First-principles data

compound; symmetry; system; theory; result; measured
AlTlZnS4; I-4; -; HSE06 hybrid DFT; theoretical smallest direct gap 2.391 eV; -
GaAl4P3As2; R3m; -; MN12-SX; theoretical smallest direct gap 2.532 eV; -
CaF2; Fm-3m; -; r2SCAN meta-GGA; theoretical smallest direct gap 8.240 eV; smallest direct gap 12.1 eV (far-UV reflectance)
AlMg2NaS4; I-42m; -; DSH; theoretical smallest direct gap 5.560 eV; -
B3N2P; I-4m2; +1.5% biaxial strain in the (110) plane; mBJ; theoretical smallest direct gap 2.605 eV; -
strontium scandate (SrSc2O4); Ama2; -; HSE06 hybrid DFT; "theoretical smallest direct gap 5.119 eV; hole mass (harmonic mean over directions) 5.545 m_e"; -
ordered Sn0.25Si0.75; R-3m; +3% biaxial strain in (0001), no Poisson relaxation; HSE12s; "theoretical smallest direct gap 0.551 eV; energy relative to the unstrained cell 24.41 meV/atom; mean in-plane stress, positive in tension 5.215 GPa"; -
Li2Ga2Se3Te; C2; +1% biaxial strain in the (010) plane; r2SCAN meta-GGA; theoretical smallest direct gap 2.464 eV; -
HfGeN2O; I4mm; -; SCAN; theoretical smallest direct gap 1.186 eV; -
PbHfSr4O8; P2/m; [001]–[010] shear strain: +2.25%; DFT (PBEsol); theoretical smallest direct gap 1.975 eV; -
rhombohedral aluminum carbide; R-3m; -1.5% [1-100] uniaxial strain, lateral dimensions fixed; HSE06 hybrid DFT; theoretical smallest direct gap 2.909 eV; -
LuTaSe4; P2/c; -; HSE06 hybrid DFT; theoretical smallest direct gap 1.204 eV; -